Within HSEsol, thenardite (Na₂O₄S) is found to have an a of 5.835 Å, a cell parameter along the b axis of 9.733 Å and a c-axis lattice parameter of 12.211 Å. When it is measured, a = 5.868, b = 9.829, c = 12.302 Å (diffraction, on the paper's own axes).
Be₃Mn₄O₁₂SSi₃ [P4̄3n] was studied in rev-vdW-DF2, where its a equals 8.267 Å. When Be3Mn4O12SSi3 (P-43n) is measured, a = 8.291 Å (helvite).
Within r2SCAN0, calcite-type CNiO₃ is found to have an a of 4.575 Å and a c-axis lattice parameter of 14.661 Å. As measured, CNiO3 (R-3c) has a = 4.598, c = 14.723 Å (calcite type, 299 K, X-ray diffraction).
Fe₂O₄Yb [R3̄m] was studied in r2SCAN+D4, where its a equals 3.430 Å and its c-axis lattice parameter equals 24.915 Å. When it is measured, a = 3.45 Å.
Cs₂Hg₆S₇ [P4₂nm] was studied in LDA, where its a equals 13.750 Å and its c-axis lattice parameter equals 4.097 Å. When it is measured, a = 13.958, c = 4.159 Å (tetragonal).
pseudo-hollandite Cr₅Se₈Tl was studied in HSE06+D3 (remark: D3 may have made this false), where its a equals 18.563 Å, its cell parameter along the b axis equals 3.638 Å, its c-axis lattice parameter equals 8.980 Å and its angle β between lattice vectors a and c equals 104.48 degrees. When it is measured, a = 18.699, b = 3.594, c = 8.942 Å (diffraction, on the paper's own axes).
Within LDA, half-Heusler MnPtSn [F-43m] is found to have an a of 6.045 Å. Experimentally, it has a = 6.263 Å (diffraction).
perovskite KMgF3 [Pm-3m] was studied in LAK, where its a equals 3.964 Å. Experimentally, it has a = 4 Å (perovskite).
Within MS2, Na2SiO3 [Cmc21] is found to have an a of 10.500 Å, a cell parameter along the b axis of 6.075 Å and a c-axis lattice parameter of 4.786 Å. As measured, it has a = 10.43, b = 6.02, c = 4.81 Å (diffraction, on the paper's own axes).
spinel MnFe2O4 [Fd-3m] was studied in PBE0, where its a equals 8.508 Å. Experiment gives it a = 8.515 Å (spinel, 298 K).
wurtzite InN [P63mc] was studied in PBEsol, where its a equals 3.536 Å and its c-axis lattice parameter equals 5.712 Å. Experiment gives it a = 3.533, c = 5.692 Å.
Within PBEsol, Pb [Fm-3m] is found to have an a of 4.936 Å. Measurements on it find a = 4.949 Å (293 K).
BNi [Cmcm] was studied in HSEsol, where its a equals 2.836 Å, its cell parameter along the b axis equals 7.314 Å and its c-axis lattice parameter equals 2.956 Å. Experimentally, it has a = 2.925, b = 7.396, c = 2.966 Å (diffraction, on the paper's own axes).
half-Heusler HfPtSn was studied in r2SCAN, where its a equals 6.341 Å. In experiments on it, a = 6.31 Å (diffraction).
Within r2SCAN-L, NaCl-type BrNa is found to have an a of 5.910 Å. Experimentally, it has a = 5.974 Å (rock salt, 298 K).
Within PBE+D3, Mn₂Nb Laves phase is found to have an a of 4.769 Å and a c-axis lattice parameter of 7.838 Å. Experiment gives it a = 4.89, c = 8 Å (C14, powder, second phase present, XRD Rietveld).
Within PBE0, KLuO₈W₂ [C2/c] is found to have an a of 10.705 Å, a cell parameter along the b axis of 10.285 Å, a c-axis lattice parameter of 7.499 Å and an angle β between lattice vectors a and c of 131.06 degrees. In the lab, KLuO8W2 (C2/c) shows a = 10.576, b = 10.214, c = 7.487 Å (single crystal, single-crystal X-ray diffraction, on the paper's own axes).
FeB-type PtY [Pnma] was studied in LDA, where its a equals 6.880 Å, its cell parameter along the b axis equals 4.443 Å and its c-axis lattice parameter equals 5.455 Å.
Within LDA, SrSn2Se4 [Fdd2] (remark: it relaxed far from the starting structure) is found to have an a of 20.519 Å, a cell parameter along the b axis of 20.703 Å and a c-axis lattice parameter of 14.583 Å. Experiment gives it a = 21.892, b = 21.893, c = 13.547 Å (293 K, diffraction, on the paper's own axes).
Within BLYP, perovskite CuF₃K [I4/mcm] is found to have an a of 6.087 Å and a c-axis lattice parameter of 7.968 Å. When it is measured, a = 5.855, c = 7.846 Å (tetragonal perovskite, 295 K).
Within r2SCAN, Au₂Sc [I4/mmm] is found to have an a of 3.541 Å and a c-axis lattice parameter of 8.755 Å. As measured, it has a = 3.508, c = 8.725 Å (MoSi2 type).
monoclinic BiMnO₃ [C2/c] was studied in r2SCAN+U, where its a equals 9.582 Å, its cell parameter along the b axis equals 5.634 Å, its c-axis lattice parameter equals 9.891 Å and its angle β between lattice vectors a and c equals 110.74 degrees. Measurements on BiMnO3 (C2/c) find a = 9.541, b = 5.613, c = 9.863 Å (polycrystal, 300 K, neutron powder diffraction, on the paper's own axes).
Within optB88-vdW, B₃NO₁₀Pb₃ [Pnma] is found to have an a of 10.406 Å, a cell parameter along the b axis of 8.067 Å and a c-axis lattice parameter of 11.119 Å. In experiments on it, a = 10.348, b = 7.891, c = 11.212 Å (293 K, diffraction, on the paper's own axes).
cubic BaZrO3 [Pm-3m] was studied in r2SCAN, where its a equals 4.210 Å. As measured, it has a = 4.193 Å (cubic perovskite).